Computed values

Ge2 Na1 (space group P-3m1) | DFT-LDA | elastic Debye temperature: 245.7 K
β1-Cu3Al (space group Fm-3m), +0.8% biaxial strain in the (001) plane | EAM (force field) | energy relative to the unstrained cell: 1.532 meV/atom | mean in-plane stress, positive in tension: 2.720 GPa
Al1 N2 Ti1 (space group I-42d), keeping the GaAlN2 lattice | DFT (PBEsol) | calculated band gap: 0.00 eV
In1 Te1 (space group Fm-3m) | DFT (r2SCAN) | density of states within about 0.2 eV of the Fermi level: 0.469 states/eV per atom | mean Fermi velocity: 9.650 10⁵ m/s | Drude plasma energy (mean over directions): 6.617 eV | resistivity times mean free path, ρλ (mean over directions): 12.16 10⁻¹⁶ Ω m²
K1 Li1 Te1 (space group P4/nmm), uniaxial strain ∥ [001]: -1% | DFT (PBEsol) | volume: 28.9 Å³/atom; vs observed: unstrained K1 Li1 Te1 (P4/nmm): volume = 30.12 Å³/atom (diffraction)
zinc-blende CdTe (space group F-43m) | rSCAN | calculated band gap: 1.10 eV; vs observed: band gap = 1.45 eV (cubic)
B1 Pd1 (space group Pnma), keeping the CoB lattice | WC | density of states within about 0.2 eV of the Fermi level: 0.218 states/eV per atom
H-phase Ti2AlN, (0001) in-plane biaxial strain of +0.5% | CHGNet 0.3.0 (machine-learned potential) | energy relative to the unstrained cell: 0.393 meV/atom | mean in-plane stress, positive in tension: 0.819 GPa
epsilon-ZrH2 | DFT-LDA | density of states within about 0.2 eV of the Fermi level: 0.195 states/eV per atom | mean Fermi velocity: 4.522 10⁵ m/s | Drude plasma energy (mean over directions): 3.746 eV | Drude plasma energy (in the basal plane): 3.678 eV | Drude plasma energy (along c): 3.878 eV | resistivity times mean free path, ρλ (mean over directions): 19.15 10⁻¹⁶ Ω m²
ordered In0.5Al0.5Sb (space group P-4m2), (001) in-plane biaxial strain of -0.75% | hybrid DFT (HSE06) | calculated band gap: 1.33 eV
Al2 In1 N1 P2 (space group I-4m2) | DFT (PBEsol) | transverse speed of sound in a polycrystal: 3.387 km/s | elastic Debye temperature: 432.9 K
MgO (space group Fm-3m) | PBE+D3(BJ) | volume: 9.3 Å³/atom; vs observed: volume = 9.34 Å³/atom (296 K, diffraction)
Hf1 Pd1 Ru1 Si2 (space group I-4m2) | DFT (PBEsol) | resistivity times mean free path, ρλ (in the basal plane): 16.22 10⁻¹⁶ Ω m² | resistivity times mean free path, ρλ (along c): 8.826 10⁻¹⁶ Ω m² | Poisson's ratio (Hill average): 0.308 | longitudinal speed of sound in a polycrystal: 5.731 km/s | transverse speed of sound in a polycrystal: 3.021 km/s | elastic Debye temperature: 406.7 K
As1 B2 Sb1 (space group P-4m2), (001) in-plane biaxial strain of +2.4% | DFT (PBEsol) | elastic constant C33: 200.1 GPa | elastic constant C44: 116.4 GPa | energy relative to the unstrained cell: 13.39 meV/atom | mean in-plane stress, positive in tension: 5.513 GPa | Poisson's ratio (Hill average): 0.142 | longitudinal speed of sound in a polycrystal: 6.447 km/s
Mg2 Si1 (space group Fm-3m), uniaxial strain ∥ [111]: +1.6% | B3LYP | calculated smallest direct gap: 2.937 eV; vs observed: unstrained Mg2 Si1 (fluorite, Fm-3m): smallest direct gap = 2.1 eV (Γ15 to Γ1 transition, from optical spectra)
B2 LaTl | PET-OMAD-S (machine-learned potential) | volume: 29.8 Å³/atom; vs observed: volume = 30.49 Å³/atom (diffraction)